Computed values

Compound, Symmetry, Case, Functional, Result, experimental value
tetragonal ILi, #139, -, r2SCAN+D4, V/N 27.6 Å³ per atom, ILi (Fm-3m): volume = 27.00 Å³/atom (diffraction)
tetragonal SeSiZr, #129, -, "r2SCAN+rVV10, with independent particles", "k (film, λ = 365 nm) 2.31; 365 nm refractive index (RI) of the film 3.32", -
Lu4SiAsSe2, I-4m2, spin-orbit: if heavy, "the bands' velocities (r2SCAN, with PBEsol's spin-orbit correction)", "r²SCAN intraband plasma frequency with spin-orbit coupling correction, if any 3.82 eV", -
CsTlCu2O2, Pmn21, -, r2SCAN+U, E_form -0.86 eV per atom, -
tetragonal AcMg2Si2, #123, spin-orbit: if heavy, "the Boltzmann equation for a metal (r2SCAN, scaled by Ziman's formula, with PBEsol's spin-orbit correction)", "ρ_ph(77 K) from Ziman's formula (r2SCAN, with any SOC correction) 2.68 uOhm cm", -
trigonal GeO6SbY, #149, temperature: 300, "Boltzmann equation in PET-MAD, on a structure that the potential relaxed and DFT didn't", "relative coherence contribution to the lattice thermal conductivity at 300 K (BTE, machine-learned potential) 1.65 %; 4-phonon scattering normalised by total scattering for heat-transporting modes at 300 K (phonon Boltzmann equation, MLFF) 2.1 %; MFP below which phonons contribute 50% of κ_lat at 300 K (ML potential, BTE) 45.9 nm; 300 K lattice thermal conductivity (LTC) along a from the Peierls–Boltzmann equation using a machine-learned potential 15.17 W/(m·K); κ_L along b at 300 K (BTE, MLIP) 15.17 W/(m·K); κ_L along c at 300 K (MLIP-BTE) 11.01 W/(m·K)", -
monoclinic AsAu2SbTe2, #14, -, r2SCAN+rVV10, bulk elastic modulus 38 GPa, -
cubic Be2FeSi, #216, -, r²SCAN, maximum atomic magnetic moment μ_max 1.28 μB; net magnetization 0.00 T; unsigned degree of spin polarisation at E_F 0.00 %; energy change from FM to the most stable non-FM ordering -66 meV per magnetic atom, -
tetragonal GaMg2N4Sb, #82, -, r²SCAN, magnetic moment 0.00 μB/atom, -
tetragonal Li10Na2SbSn3, #123, -, r²SCAN, energy width ΔE of the transparent range above the lowest plasmon resonance 0.69 eV; width of the energy window where the principal components of Re ε differ in sign 0.00 eV; C*_ab 34; CIELAB L* 43; CIELAB a* -2; b* -34, -
BaC2O5, Cm, -, HSE06, optical permittivity ε_opt 2.45; frequency of the lowest Γ-point optical mode 46 cm-1; wavenumber of the highest vibrational mode at the Brillouin zone center with TO–LO splitting 1863 cm-1, -
tetragonal Cu2NaS4V, #111, -, r²SCAN, V/N 24.7 Å³ per atom, -